DFT results

## CdI2-type SnSe<sub>2</sub>, uniaxially strained by +1.5% along [1-100]
PBE+D3(BJ) results
mean lateral strain ε<sub>lat</sub>: -0.497 %

## monoclinic Al<sub>4</sub>As<sub>3</sub>Sb in Cm, No. 8
SevenNet-l3i5+D3(BJ) (machine-learned potential) results
Θ<sub>D</sub> (elastic): 301.1 K

## Ta2Ir3Pt3B2 in P4mm
DFT-PBE results
ρ: 17.07 g cm⁻³
average nearest-neighbour interatomic distance: 2.221 Å
unit-cell edge length a: 3.890 Å
unit-cell edge length c: 9.935 Å
average distance from the Ta site to its first coordination shell: 2.975 Å

## monoclinic Zr<sub>2</sub>CoSi<sub>2</sub> in C2/m, No. 12
DFT-PBE results
unit-cell edge length a: 9.939 Å
lattice parameter b: 3.888 Å
unit-cell edge length c: 9.463 Å
conventional-cell β: 118.5 °

## rutile TiO<sub>2</sub>, (001)-plane biaxial strain: -1.2%
GW (G₀W₀@PBEsol) results
theoretical energy gap: 3.23 eV
lab value: unstrained TiO2 (rutile, P42/mnm): band gap = 3.1 eV

## rhombohedral LiYPCl in R3m, No. 160, (0001)-plane biaxial strain: +2.25%
PBE+D3(BJ) results
relative change in the (0001) interplanar spacing: -1.506 %

## orthorhombic Nb<sub>2</sub>WMoS<sub>8</sub> in Pmm2, No. 25, uniaxially strained by +2% along [100]
PBE+D3(BJ) results
theoretical energy gap: 0.00 eV

## tetragonal Li<sub>2</sub>FeNiO<sub>4</sub> in I-4m2, No. 119, (110)-plane biaxial strain: +0.8%
DFT-PBEsol results
unit-cell edge length a: 4.014 Å
unit-cell edge length c: 8.187 Å
ρ: 4.846 g cm⁻³
average nearest-neighbour interatomic distance: 1.919 Å
smallest first-neighbour distance of lithium: 2.012 Å
longest Li–X distance (X = first-shell neighbor): 2.226 Å

## orthorhombic Au<sub>4</sub>Ga<sub>7</sub>Al in Amm2, No. 38
WC results
mean atomic volume: 19.0 Å3/atom

## hexagonal GaSe in P6<sub>3</sub>/mmc, No. 194
DFT (LDA) results
mean atomic volume: 23.7 Å3/atom
lab value: GaSe (P-6m2): volume = 24.14 Å³/atom (diffraction)

## rhombohedral Al<sub>2</sub>InGaO<sub>6</sub> in R3, No. 146, (0001)-plane biaxial strain: -2%
DFT-PBE results
theoretical E<sub>g</sub> (direct): 3.088 eV

## tetragonal WO<sub>2</sub> in P4<sub>2</sub>/mnm, No. 136, using the PbO<sub>2</sub> cell parameters
DFT-r2SCAN results
lowest q = 0 optical phonon frequency ν<sub>opt</sub> (minus sign if imaginary): -390.9 cm^-1

## tetragonal InGeSbTe<sub>4</sub> in I-4m2, No. 119
DFT (LDA) results
density of states N(E) averaged over approximately E<sub>F</sub> ± 0.2 eV: 0.392 states/eV per atom

## tetragonal Sc<sub>3</sub>P<sub>2</sub> in P4/m, No. 83, (001)-plane biaxial strain: -0.5%
SevenNet-l3i5 (machine-learned potential) results
ΔE vs. the undeformed cell: 0.496 meV per atom
mean biaxial stress (tension positive): -0.845 GPa

## CuPt-ordered InGaAs<sub>2</sub> in R3m, No. 160, (0001)-plane biaxial strain: +1.5%
DFT-PBEsol results
remark: doubtful: the gap is so narrow that the bands may be crossed or inverted
theoretical E<sub>g</sub> (direct): 0.032 eV
lab value: Ga0.5In0.5As (alloy, F-43m): band gap = 0.72 eV (polycrystal, 300 K, direct, n = 5e16 to 2.5e18 cm-3, photoconductivity)

## GeSi13 in R3m
MACE-MPA-0 (machine-learned potential) results
shear modulus (VRH average): 48.27 GPa
Hill Young's modulus E<sub>H</sub>: 121.8 GPa
C<sub>11</sub>: 161.0 GPa
C<sub>12</sub>: 53.37 GPa
C<sub>13</sub>: 41.06 GPa
C<sub>33</sub>: 172.2 GPa

## tetragonal RuCoAl<sub>2</sub> in P4/mmm, No. 123, at 9 gigapascals
DFT-PBEsol results
lowest q = 0 optical phonon frequency ν<sub>opt</sub> (minus sign if imaginary): 196.8 cm^-1

## orthorhombic Sn<sub>2</sub>SbVO<sub>6</sub> in Pmm2, No. 25, using the Pb<sub>2</sub>SbVO<sub>6</sub> cell parameters
DFT-PBEsol results
average nearest-neighbour interatomic distance: 1.992 Å
avg. NN distance at the Sn site (6 neighbors): 2.543 Å

## tetragonal Ca<sub>2</sub>HfSnO<sub>6</sub> in I4mm, No. 107, at 6 gigapascals
DFT (LDA) results
mean atomic volume: 12.7 Å3/atom

## cubic MgCdAl<sub>4</sub>O<sub>8</sub> in F-43m, No. 216
DFT-PBEsol results
ρ: 4.390 g cm⁻³
average nearest-neighbour interatomic distance: 1.944 Å
unit-cell edge length a: 8.261 Å
avg. NN distance at the Al site (6 neighbors): 1.935 Å

## CdZn5S6 in P3m1
PBEsol+D3 results
effective mass of electrons: 0.16 mₑ

## tetragonal ZrSi<sub>5</sub>N<sub>8</sub> in I-4, No. 82
GFN1-xTB (tight binding) results
remark: doubtful
hole eff. mass (directional harmonic avg.): 3.254 mₑ

## hexagonal In in P6<sub>3</sub>/mmc, No. 194
DFT-PBE results
mean atomic volume: 27.8 Å3/atom
lab value: In (I4/mmm): volume = 26.14 Å³/atom (diffraction)

## hcp Y in P6<sub>3</sub>/mmc, No. 194, uniaxially strained by +1.5% along [11-20]
DFT-r2SCAN results
remark: without LO-TO splitting
ω<sub>max</sub>(Γ): 160 cm^-1